CdPSe3 (R-3), sheet, 2 layers thick
functional: rev-vdW-DF2
cleavage energy Ecl: 0.28 J m⁻²

Bi2Te3 (R-3m), sheet, 3 layers thick
functional: PBE+D3(BJ)
cleavage energy Ecl: 0.46 J m⁻²

Ge2Sb2SeS4 (Cm)
functional: LDA
average volume per atom: 22.4 Å³ per atom

Nb2Mo3 (C2/m), (100) surface, 6.5 Å film
functional: r2SCAN
vacuum work function: 4.00 eV

CdGeO3 (R-3c), (11-20) slab, 10.6 Å slab
functional: PBEsol
remark: doubtful: the cells may differ in a second way, such as a distortion that only some of them made, so their differences needn't come from the stated change
surface formation energy: 0.90 J m⁻²

MgSiN2 (R-3m)
functional: PBE
unit-cell edge length a: 2.850 Å
unit-cell parameter c: 14.68 Å
observed: a = 2.838, c = 14.558 Å (powder)

AlInS3 (R-3)
functional: LDA
effective mass of electrons: 0.11 m0

PdPtGe2 (Pmc2_1)
functional: PET-OMat-S (machine-learned potential)
bulk modulus B0: 132 GPa

wurtzite AlN (P6_3mc), (11-20) slab, 6.3 Å slab
functional: PBE
mean NN distance: 1.829 Å
extent of the slab's atomic coordinates along the surface normal: 4.675 Å
shortest interatomic contact: 1.796 Å

rock-salt GaN (Fm-3m), (001) slab, 8.5 Å slab
functional: r2SCAN+D3(BJ)
CBM depth below vacuum: 4.31 eV
observed: GaN (P63mc): electron affinity = 4 eV

Si5C (I-4m2), (100) slab, 3.6 Å layer with hydrogen surface passivation
functional: PBE
IP: 4.35 eV

CoIrGeSi (P2_1), (100) slab, 9.4 Å slab
functional: revPBE
remark: doubtful: it includes the strain energy of another functional's geometry
surface formation energy: 1.15 J m⁻²

LaRuSi (P4/nmm), Sb substituting for Si, 1 in 8
functional: TPSS
remark: doubtful: it includes the strain energy of another functional's geometry
substitution energy: 0.35 eV

AlInGa4N6 (Cm)
functional: HSE06@PBE
theoretical bandgap: 2.69 eV

Pt2ThSi2 (P4/nmm), neutral Th on the Pt site (4-fold site), periodic cell with 30 atoms
functional: r2SCAN
average nearest-neighbor outward relaxation at the defect site: 0.303 Å
largest displacement of a host atom: 0.311 Å

Y2CH2 (P-3m1), (11-20) slab, 7.3 Å slab
functional: PBEsol
extent of the slab's atomic coordinates along the surface normal: 5.353 Å
shortest interatomic contact: 2.123 Å

Pt3Ru5 (Pmm2), neutral missing Ru atom (site 4 of 5), periodic cell with 32 atoms
functional: PBE
average nearest-neighbor outward relaxation at the defect site: -0.011 Å
largest displacement of a host atom: 0.077 Å

MoNb (Cmm2), W dopant on a Nb site (site 3 of 3), 16.7% W-doped
functional: r2SCAN
unit-cell edge length a: 3.205 Å
lattice parameter b: 4.558 Å
unit-cell parameter c: 13.61 Å
mean distance between the dopant and its 8 nearest neighbours: 2.762 Å
change in average atomic volume: -0.851 %

InScS3 (Cm), (010) slab, 5.7 Å slab
functional: PBE
theoretical minimum vertical band gap: 1.269 eV

In2AlAs2Sb (P3m1), (11-20) surface, 8.7 Å film
functional: PBE+D3(BJ)
remark: doubtful: it includes the strain energy of another functional's geometry
surface formation energy: 0.67 J m⁻²

AlInPAs (Pm), (010) slab, 6.1 Å slab
functional: PBE0@PBE
IP: 5.99 eV

SnGeBi4Te8 (Cm)
functional: vdW-DF2
remark: doubtful: it includes the strain energy of another functional's geometry
E_f: -0.10 eV atom⁻¹

famatinite Cu3SbS4 (I-42m), Si dopant on a Sb site, substitution level 1/4
functional: PET-OMat-S (machine-learned potential)
substitution energy: -1.62 eV

TiGeO4 (I4_1/a), (001) slab, 5.1 Å slab
functional: LDA
CBM depth below vacuum: 4.85 eV